Calculated properties

AuZn in I41/amd by r2SCAN → average volume per atom 15.7 Å³ per atom; vs experiment: AuZn (Pm-3m): volume = 15.48 Å³/atom (diffraction)